Computed values

According to DFT (r2SCAN), Al₂LuScO₆ [P3̄m1] has a formation energy per atom of -3.58 eV per atom.

At the DFT (r2SCAN) level, SrAsH [R3m] shows an atomic volume of 22.4 Å³/atom.

According to SevenNet-l3i5 (machine-learned potential), RuCu5Al4 [P3m1] has a formation energy per atom of 0.02 eV per atom.

At the hybrid DFT (HSE06) level, SrAg6Si2 [P4/mmm] (remark: doubtful) shows an arithmetic mean of the Voigt and Reuss shear moduli of 35.23 GPa, a C33 of 117.6 GPa, a Hill-averaged Poisson ratio of 0.306, a longitudinal sound speed in the polycrystalline material of 4.076 km s⁻¹, a S-wave velocity of the polycrystalline material of 2.156 km s⁻¹ and a ΘD (elastic) of 267.7 K.

At the DFT (r2SCAN) level, SnLi₂I₄ [P1] (P1-ordered, unlike-pair fraction 62%) (remark: doubtful: it includes the strain energy of another functional's geometry) shows a formation energy per atom of -1.13 eV per atom.

According to PET-OMat-S (machine-learned potential), NbCoNi2Si5 [Imm2] has a formation energy per atom of -0.39 eV per atom.

According to DFT (PBEsol), ReCs₂F₆ [P3̄m1] (-1.5% (0001) biaxial strain) has an atomic volume of 18.4 Å³/atom.

According to r²SCAN+D3(BJ), C₆H₆N₄O₂ [P1̄] (at a pressure of 2 GPa) has a calculated direct gap Eg,dir of 2.691 eV.

In experiments on unstrained Cu3Ti2 (P4/nmm), the volume is 13.67 Å³/atom (diffraction). According to EAM (force field), Cu₃Ti₂ [P4/nmm] (+2.4% (001) biaxial strain) has an atomic volume of 14.4 Å³/atom.

At the PBEsol+SOC level, BaMn2Pb2 [I4/mmm] (on the lattice of BaMn2Sn2) shows a magnetization M of 0.00 Bohr magnetons per atom.

At the SCAN+rVV10 level, PtTiO₄ [C2/m] (remark: doubtful) shows a CBM effective mass of 2.27 m₀.

Experiment gives unstrained ZnO (wurtzite, P63mc) an electron mass of 0.28 m_e (isotropic). At the DFT (r2SCAN) level, rocksalt ZnO [Fm3̄m] (under uniaxial strain of -1% in the [111] direction) shows a CBM effective mass of 0.22 m₀.

At the CHGNet 0.3.0 (machine-learned potential) level, CrTeO6 [P4/mmm] shows an arithmetic mean of the Voigt and Reuss shear moduli of 81.54 GPa, a VRH-averaged elastic modulus E of 203.4 GPa, a C11 of 401.5 GPa, a C12 of 8.78 GPa, a C13 of -14.94 GPa and a C33 of 447.3 GPa.

According to SevenNet-l3i5 (machine-learned potential), SnHgK₂Se₄ [I4̄2m] has an incompressibility of 17 GPa.

At the DFT (LDA) level, RhZrHf₄ [P4/mmm] shows a R(589 nm) of 55.93 %, a 589 nm refractive index of 3.274, an extinction coefficient at 589 nm of 3.384, a 193 nm refractive index of 1.200 and an extinction coefficient at 193 nm of 2.288.

According to DFT (PBEsol), Mg2HgO3 [P2/m] has a formation energy per atom of -1.81 eV per atom.